Computed values

Task: estimate the r2SCAN meta-GGA result for Bi2 Cd1 Mg2 in Pbcn.
Answer: ΔH$_f$ -0.16 eV/atom

Q: What does r²SCAN+D4 give for Ga1 I3 in P2$_1$/c?
A: The ΔH$_f$ is -0.55 eV/atom.
As measured, it has a formation enthalpy of -239 kJ/mol (at 298 K).

Task: estimate the r2SCAN meta-GGA result for Fe1 Ni2 Zn1 in I4/mmm.
Answer: ΔH$_f$ -0.17 eV/atom

Task: estimate the DFT (PBE) result for AuPS4 in P-1.
Answer: ΔH$_f$ -0.19 eV/atom